DFT results

MgCd2Te3 (P3m1) (+2.4% uniaxial strain along [11-20]) was studied in DFT-PBEsol, where its cell parameter a equals 4.574 angstrom, its c-axis lattice parameter equals 22.26 angstrom, its mass density equals 5.118 g/cc, its average nearest-neighbor distance equals 2.801 angstrom, its minimum first-shell distance around Mg equals 2.790 angstrom and its d_max from Mg to its first coordination shell equals 2.802 angstrom.
Within DFT-PBEsol, MgSnAl4O8 (C2/m) is found to have a cell parameter a of 10.08 angstrom, a unit-cell parameter b of 5.989 angstrom, a c-axis lattice parameter of 5.859 angstrom, a mass density of 4.261 g/cc, an average nearest-neighbor distance of 1.894 angstrom and a β angle of the conventional unit cell of 123.4 °.
Within DFT-PBE, In3AlSb3As (Pm) (+3.6% uniaxial strain along [010]) is found to have a cell parameter a of 7.411 angstrom, a unit-cell parameter b of 4.670 angstrom, a c-axis lattice parameter of 7.724 angstrom, a mass density of 5.042 g/cc, an average nearest-neighbor distance of 2.734 angstrom and a minimum first-shell distance around As of 2.662 angstrom.
Within DFT-PBEsol, BaNb3O6 (R3m) (under uniaxial strain of -1% in the [0001] direction) is found to have a cell parameter a of 12.16 angstrom, a c-axis lattice parameter of 2.825 angstrom, a mass density of 7.048 g/cc, an average nearest-neighbor distance of 2.117 angstrom, a minimum first-shell distance around Nb of 2.060 angstrom and a d_max from Nb to its first coordination shell of 2.172 angstrom. As measured, unstrained BaNb3O6 (R3m) has a = 11.433, c = 3.495 Å (diffraction).
Sr2Cu3O4Br2 (I4/mmm) was studied in DFT-PBEsol, where its cell parameter a equals 5.449 angstrom, its c-axis lattice parameter equals 13.36 angstrom, its mass density equals 4.936 g/cc and its average nearest-neighbor distance equals 2.273 angstrom. Measurements on it find a = 5.489, c = 13.306 Å (diffraction).
Within DFT-PBE, LaFe3Sn2 (P6/mmm) ((0001) plane strained biaxially by +1.6%) is found to have a cell parameter a of 5.736 angstrom, a c-axis lattice parameter of 4.203 angstrom, a mass density of 7.541 g/cc, an average nearest-neighbor distance of 2.781 angstrom, a minimum first-shell distance around Sn of 2.675 angstrom and a d_max from Sn to its first coordination shell of 2.675 angstrom.
Sr2PbHf3O9 (P4/mmm) (at 4 GPa) was studied in DFT-PBE, where its cell parameter a equals 4.111 angstrom, its c-axis lattice parameter equals 12.34 angstrom, its mass density equals 8.460 g/cc and its average nearest-neighbor distance equals 2.221 angstrom.
Within DFT (r2SCAN), CrB-type HfAl (Cmcm) is found to have a cell parameter a of 3.239 angstrom, a unit-cell parameter b of 10.80 angstrom, a c-axis lattice parameter of 4.276 angstrom, a mass density of 9.122 g/cc and an average nearest-neighbor distance of 2.741 angstrom. Measurements on it find a = 3.253, b = 10.822, c = 4.28 Å (on the paper's own axes) and a density of 9.07 g/cm³ (Bf type, powder, X-ray density from cell).
InBNSb (Cm) was studied in PBE+D3(BJ), where its cell parameter a equals 4.433 angstrom, its unit-cell parameter b equals 5.801 angstrom, its c-axis lattice parameter equals 5.997 angstrom, its mass density equals 5.974 g/cc, its average nearest-neighbor distance equals 1.791 angstrom and its β angle of the conventional unit cell equals 109.6 °.
chalcopyrite BeSnAs2 was studied in DFT-PBEsol, where its cell parameter a equals 5.580 angstrom, its c-axis lattice parameter equals 11.25 angstrom, its mass density equals 5.264 g/cc, its average nearest-neighbor distance equals 2.346 angstrom, its minimum first-shell distance around As equals 2.256 angstrom and its d_max from As to its first coordination shell equals 2.256 angstrom.
Within DFT-PBEsol, ZrN (P63/mmc) is found to have a cell parameter a of 3.169 angstrom, a c-axis lattice parameter of 5.649 angstrom, a mass density of 7.113 g/cc, an average nearest-neighbor distance of 2.311 angstrom, a minimum first-shell distance around N of 2.311 angstrom and a d_max from N to its first coordination shell of 2.311 angstrom. Measurements on ZrN (fcc, Fm-3m) find a density of 7.32 g/cm³.
Within PBE+D3(BJ), Al3B3N4P2 (Amm2) is found to have a cell parameter a of 6.284 angstrom, a unit-cell parameter b of 3.057 angstrom, a c-axis lattice parameter of 16.19 angstrom, a mass density of 2.470 g/cc and an average nearest-neighbor distance of 1.620 angstrom.
GaAl2As3 (I-4m2) was studied in DFT-PBE, where its cell parameter a equals 4.062 angstrom, its c-axis lattice parameter equals 17.18 angstrom, its mass density equals 4.083 g/cc, its average nearest-neighbor distance equals 2.482 angstrom, its minimum first-shell distance around Al equals 2.480 angstrom and its d_max from Al to its first coordination shell equals 2.483 angstrom.
TiSiO4 (Cmmm) was studied in DFT-PBEsol, where its cell parameter a equals 6.239 angstrom, its unit-cell parameter b equals 6.294 angstrom, its c-axis lattice parameter equals 2.786 angstrom, its mass density equals 4.249 g/cc, its average nearest-neighbor distance equals 1.826 angstrom and its minimum first-shell distance around O equals 1.808 angstrom.
Within DFT (LDA), ScN (P63/mmc) is found to have a cell parameter a of 3.660 angstrom, a c-axis lattice parameter of 4.415 angstrom, a mass density of 3.824 g/cc, an average nearest-neighbor distance of 2.113 angstrom, a minimum first-shell distance around Sc of 2.113 angstrom and a d_max from Sc to its first coordination shell of 2.207 angstrom. In experiments on ScN (NaCl type, Fm-3m), the density is 4.34 g/cm³ (298 K).
CoP4 (Immm) was studied in DFT-PBEsol, where its cell parameter a equals 3.289 angstrom, its unit-cell parameter b equals 4.856 angstrom, its c-axis lattice parameter equals 9.076 angstrom, its mass density equals 4.189 g/cc, its average nearest-neighbor distance equals 2.309 angstrom and its minimum first-shell distance around Co equals 2.317 angstrom.